PBEsol run on Co₂Fe₃ (space group #69), +2.25% biaxial (001) strain at constant perpendicular cell length finished: magnetic moment = 2.20 μB per atom
PBE0 run on ordered Sc₀.₂₅Al₀.₇₅N (space group #221), pressure: 12 GPa finished: computed electronic band gap = 4.08 eV
MACE-MPA-0 (machine-learned potential) run on Ca2MgOsO6 (space group Fm-3m) finished: polycrystalline shear modulus in the Voigt-Reuss-Hill approximation = 44.20 GPa, Young's modulus (Voigt–Reuss–Hill average) = 119.3 GPa, C11 = 235.2 GPa, C12 = 79.82 GPa, C44 = 29.74 GPa
PET-OMat-S (machine-learned potential) run on Ni₂NbZr (space group #6) finished: lowest zone-center optical phonon frequency (negative if imaginary) = 135.0 cm⁻¹
PBEsol run on PbCu₂SiO₆ (space group #146), with the lattice vectors of Cu₂SnSiO₆ finished: N(E) within ~0.2 eV of EF = 0.518 states/eV per atom, spin polarization P close to the Fermi level = -98.45 %, maximum local spin moment = 0.617 μ_B
PBE+D3(BJ) run on MgGeN2 (space group P3m1) (remark: doubtful) finished: mh* (harmonic average over directions) = 0.454 m_0
PBEsol run on TlMgSc₂ (space group #225) finished: computed electronic band gap = 0.00 eV
LDA run on WMoS3Te (space group P3m1), -1.5% biaxial strain in the (0001) plane finished: elastic strain energy = 7.705 meV per atom, mean in-plane stress σ∥ (positive = tensile) = -4.307 GPa
PBE run on Sr2Mn3P4 (space group Ibam) finished: maximum local spin moment = 1.780 μ_B
PBEsol run on Sn3N4 (space group P31c), -1.2% uniaxial strain along [1-100] finished: average volume per atom = 16.8 Å³/atom
PBE+D3(BJ) run on In₂O₂ClBr (space group #25), under +0.75% shear between [100] and [001] finished: elastic strain energy = 0.047 meV per atom, σ_shear = 0.093 GPa
r2SCAN run on AlIn₅As₆ (space group #8) finished: average volume per atom = 27.5 Å³/atom
HSE06@PBE run on NbTaLi₂O₆ (space group #148), uniaxially strained by +1.6% along [1-100] finished: computed electronic band gap = 4.69 eV
PBEsol run on ZrTiNbN3 (space group Imm2), +1.6% biaxial strain in the (001) plane finished: N(E) within ~0.2 eV of EF = 0.419 states/eV per atom
PBEsol run on GaInSc₂O₆ (space group #146) finished: average volume per atom = 11.4 Å³/atom
PBE run on Ta₂ZrGe₂Si₄ (space group #5) finished: average volume per atom = 15.8 Å³/atom
PBE0@PBE run on fluorite calcium difluoride, uniaxially strained by +0.5% along [001] finished: computed minimum direct band gap = 10.24 eV [observed: unstrained CaF2 (Fm-3m): smallest direct gap 12.1 eV (far-UV reflectance)]
rSCAN run on Al₅Co₂Pt₃ (space group #12) (remark: doubtful: it includes the strain energy of another functional's geometry) finished: formation energy per atom = -0.81 eV atom⁻¹
PBE run on ScInGa2O6 (space group R3), at 12 GPa finished: electron effective mass m* = 0.32 m_0
PET-MAD-S 1.6 (machine-learned potential) run on WZrC₂ (space group #25) finished: average volume per atom = 11.9 Å³/atom
HSE06@PBE run on SnGe₄SiN₈ (space group #12), -1.2% (010) biaxial strain finished: computed minimum direct band gap = 2.674 eV
PBEsol run on Ge₂ZrTiO₆ (space group #99) finished: formation energy per atom = -2.27 eV atom⁻¹
optB88-vdW run on rock-salt indium mononitride finished: polycrystalline shear modulus in the Voigt-Reuss-Hill approximation = 95.91 GPa, Young's modulus (Voigt–Reuss–Hill average) = 238.9 GPa, C11 = 254.6 GPa, C12 = 107.6 GPa, C44 = 114.6 GPa, polycrystalline Poisson's ratio ν (Hill average) = 0.246
PBE run on Co₃CdO₄ (space group #221) (remark: not the ground state) finished: magnetic moment = 1.11 μB per atom